Formula & Space group & System & Functional & Remark & Highest optical phonon frequency at Γ [cm^-1] & measured \\
\hline
TiPtS$_{4}$ & P2/m & - & PET-OMAD-S+D3(BJ) (machine-learned potential) & without LO-TO splitting & 374 & - \\
Cd4CBr4 & I4/mmm & - & SevenNet-l3i5 (machine-learned potential) & without LO-TO splitting & 382 & - \\
antimony tritelluride & R$\bar{3}$m & at 2 GPa & PET-MAD-S 1.6+D3(BJ) (machine-learned potential) & without LO-TO splitting & 184 & Sb2Te3 (rhombohedral, R-3m) at ambient pressure: highest zone-centre phonon 165 cm⁻¹ (Raman spectroscopy) \\
Pb2CaMoO6 & Fm-3m & - & PBE+U & without LO-TO splitting & 800 & - \\
ordered Mg$_{0.5}$Zn$_{0.5}$Se & Cm & - & DFT (PBEsol) & without LO-TO splitting & 306 & - \\
SiGe & P3m1 & +1% biaxial strain in the (10-10) plane & Tersoff (force field) & without LO-TO splitting & 498 & Si0.5Ge0.5 (diamond-type random alloy, Fd-3m): highest zone-centre phonon 490 cm⁻¹ (film, 300 K, Raman scattering) \\
MoSSe & - & sheet, +1% biaxial strain in its plane & DFT (PBEsol) & without LO-TO splitting & 438 & - \\
HgZnS2 & P3m1 & -1.6% uniaxial strain along [0001] & PET-MAD-S 1.6 (machine-learned potential) & without LO-TO splitting & 329 & - \\
Al$_{4}$PAs$_{2}$Sb & R3m & +0.5% uniaxial strain along [0001] & DFT (PBEsol) & without LO-TO splitting & 419 & - \\
ordered W$_{0.5}$Mo$_{0.5}$S$_{2}$ & P$\bar{6}$m2 & - & GFN1-xTB (tight binding) & doubtful: it relaxed to a cell whose proportions differ from the given one's by over 8%; without LO-TO splitting & 445 & - \\
tetragonal stannous oxide & - & +1.2% biaxial strain in the (001) plane & r2SCAN+D3(BJ) & without LO-TO splitting & 457 & - \\
Sb2CoNiO6 & P4mm & - & SevenNet-0 (machine-learned potential) & without LO-TO splitting & 661 & - \\